CsCrP2Se7 (C2, monoclinic) (external pressure of 0.5 GPa) was studied in DFT-PBE, where its mean atomic volume equals 30.3 Å3/atom. rocksalt NaH ((001) in-plane biaxial strain of -0.75%) was studied in DFT-PBE, where its mean atomic volume equals 13.6 Å3/atom. Experimentally, unstrained NaH (Fm-3m) has a volume of 14.53 Å³/atom (diffraction). B2 CoAl (Pm-3m, cubic) was studied in DFT (r2SCAN), where its mean atomic volume equals 11.2 Å3/atom. Within DFT-PBE, CdZn2S3 (R3, rhombohedral) ((0001) in-plane biaxial strain of -2%) is found to have a mean atomic volume of 21.5 Å3/atom.